Computed values

| compound | space group | measured | functional | remark | result |
|---|---|---|---|---|---|
| Ca3RhPd | Fmmm, no. 69 | - | r²SCAN | - | resistivity–mean free path product along the worst axis 28.4 ×10⁻¹⁶ Ω m² |
| 15R-BaMnO3 | - | - | r2SCAN+U | - | average QTAIM charge of Ba 1.63 e; average QTAIM charge of Mn 1.93 e; average QTAIM charge of O -1.19 e |
| LaRh2Ga2 | I4/mmm, no. 139 | LaRh2Ga2 (P4/nmm): Debye temperature 220 K (polycrystal, calorimetric, relaxation calorimetry) | r²SCAN | metallic, and in good metals electrons carry most of the heat | Pugh's ratio B/G 2.34; longitudinal elastic wave velocity (vl) 4.48 km/s; transverse elastic wave velocity vt 2.34 km/s; vm 2.62 km/s; ΘD 293 K; glass limit of κ_lat 0.72 W m-1 K-1 |
| V3Fe4Zn | R-3m | - | r²SCAN | - | resistivity–mean free path product along the worst axis 14.7 ×10⁻¹⁶ Ω m²; degree of transport spin polarisation 39 % |